Computed values

Within PET-OMAD-S (machine-learned potential), Cd$_4$S$_2$SeTe (R3m) (uniaxial [1-100] strain of +0.75%) (remark: without LO-TO splitting) is found to have a highest Γ-point phonon frequency of 286 cm^-1. Within r²SCAN, Ag$_2$Cl$_6$PbSr (R-3) (pressure: 1.5 GPa) (remark: without LO-TO splitting) is found to have a highest Γ-point phonon frequency of 240 cm^-1. Within r²SCAN, Pd2PtSn (P4/mmm) (-4.5% biaxial strain in the (001) plane, other dimensions held) (remark: without LO-TO splitting) is found to have a highest Γ-point phonon frequency of 251 cm^-1. L12 MnPt3 (Pm-3m) (+1% biaxial strain in the (111) plane) was studied in MACE-MPA-0 (machine-learned potential) (remark: without LO-TO splitting), where its highest Γ-point phonon frequency equals 187 cm^-1. C$_2$ClNO (P-1) was studied in rVV10 (remark: without LO-TO splitting), where its highest Γ-point phonon frequency equals 2221 cm^-1. Rh2O3(II)-type diindium trioxide (+3% (010) biaxial strain, out-of-plane dimension fixed) was studied in HSE (remark: without LO-TO splitting), where its highest Γ-point phonon frequency equals 571 cm^-1. As measured, unstrained In2O3 (cubic bixbyite, Ia-3) has a highest zone-centre phonon of 628 cm⁻¹ (powder, 300 K, Raman scattering). Mo2ReSSe5 (Cm) (-1.6% biaxial strain in the (001) plane) was studied in rVV10 (remark: doubtful: the cell may not be fully relaxed; without LO-TO splitting), where its highest Γ-point phonon frequency equals 361 cm^-1. Within GGA-PBEsol, Ca2MgS3 (Cc) (remark: without LO-TO splitting) is found to have a highest Γ-point phonon frequency of 313 cm^-1.